Simulation summary

galena (PbS) [Fm-3m], (001) surface, 18.1 Å film by HSE06@PBE → conduction band minimum below the vacuum level 3.27 eV [observed: PbS (Fm-3m): electron affinity = 4.6 eV (300 K)]
InGa2P2As [Imm2], (010) surface, 4.0 Å film by PBEsol → conduction band minimum below the vacuum level 3.77 eV
tetragonal ordered PbTe$_{0.25}$S$_{0.25}$Se$_{0.5}$ [P4mm, no. 99], (110)-oriented surface, d$_{slab}$ = 9.2 Å by HSE06 → conduction band minimum below the vacuum level 3.61 eV
β-Ga$_{2}$O$_{3}$ [C2/m, no. 12], (100)-oriented surface, d$_{slab}$ = 11.9 Å by RPBE → conduction band minimum below the vacuum level 4.53 eV [observed: electron affinity = 4 eV (single crystal, (100) face, photoemission spectroscopy)]
orthorhombic SnO [Pmn2$_{1}$, no. 31], isolated sheet, 1 layer thick by r²SCAN → conduction band minimum below the vacuum level 2.81 eV [observed: SnO (P4/nmm): electron affinity = 3.8 eV (printed film about 4 nm thick, UPS)]
monoclinic GaNbS$_{2}$Se$_{2}$ [Pm, no. 6], isolated sheet, 1 layer thick by PBE (remark: doubtful) → conduction band minimum below the vacuum level 5.34 eV
3R-MoSSe, isolated sheet, 2L by HSE06 (remark: doubtful) → conduction band minimum below the vacuum level 3.46 eV
rhombohedral ZnSiCS [R3m, no. 160], (11$\bar{2}$0)-oriented surface, d$_{slab}$ = 9.9 Å by HSE06 → conduction band minimum below the vacuum level 3.58 eV
rhombohedral Sb, (0001)-oriented surface, d$_{slab}$ = 3.7 Å by LDA → conduction band minimum below the vacuum level 4.42 eV
trigonal SnO$_{2}$ [P3$_{2}$21, no. 154], (0001)-oriented surface, d$_{slab}$ = 10.6 Å by r²SCAN → conduction band minimum below the vacuum level 5.62 eV [observed: SnO2 (P42/mnm): electron affinity = 4.8 eV]
Sn2GeS2Se4, neutral Sn-on-Se antisite (site 3 of 4) in a sheet, 27-atom cell by PBEsol → conduction band minimum below the vacuum level 4.90 eV
trigonal HfSSe [P3m1, no. 156], isolated sheet, 3L by HSE06 (remark: doubtful) → conduction band minimum below the vacuum level 4.84 eV
rhombohedral CdCl$_{2}$ [R$\bar{3}$m, no. 166], isolated sheet, 2L by LDA → conduction band minimum below the vacuum level 4.27 eV
hexagonal H$_{4}$NF, (10$\bar{1}$0)-oriented surface, d$_{slab}$ = 7.5 Å by PW91 → conduction band minimum below the vacuum level 1.22 eV
rutile MgF$_{2}$ [P4$_{2}$/mnm, no. 136], (001)-oriented surface, d$_{slab}$ = 4.6 Å by HSE06@PBE → conduction band minimum below the vacuum level 1.70 eV
orthorhombic InGaAlSb$_{3}$ [Imm2, no. 44], (100)-oriented surface, d$_{slab}$ = 4.4 Å by PBEsol → conduction band minimum below the vacuum level 3.95 eV
ZnCd2Se2Te [P3m1], (11-20) surface, 8.8 Å film by PBE → conduction band minimum below the vacuum level 4.16 eV
rhombohedral PbSnI$_{6}$ [R3, no. 146], isolated sheet, 2L by r2SCAN+D3(BJ) → conduction band minimum below the vacuum level 5.32 eV
trigonal GeSi$_{2}$ [P3m1, no. 156], (11$\bar{2}$0)-oriented surface, 3.9 Å thick hydrogen-passivated film by LDA → conduction band minimum below the vacuum level 2.75 eV
chalcopyrite AgGaS$_{2}$ [I$\bar{4}$2d, no. 122], (110)-oriented surface, d$_{slab}$ = 8.2 Å by r²SCAN → conduction band minimum below the vacuum level 4.05 eV
wurtzite ZnTe [P6$_{3}$mc, no. 186], (11$\bar{2}$0)-oriented surface, d$_{slab}$ = 4.3 Å by HSE06@PBE → conduction band minimum below the vacuum level 2.54 eV [observed: ZnTe (zincblende, F-43m): electron affinity = 3.53 eV (300 K)]
beta-H$_{2}$CdO$_{2}$, isolated sheet, 2L by r2SCAN+D3(BJ) → conduction band minimum below the vacuum level 1.96 eV
PbZrBr6 [P312], sheet, 3 layers by HSE06@PBE → conduction band minimum below the vacuum level 3.54 eV
Al6As5P [P31m], (10-10) surface, 6.0 Å film by HSE06 → conduction band minimum below the vacuum level 4.28 eV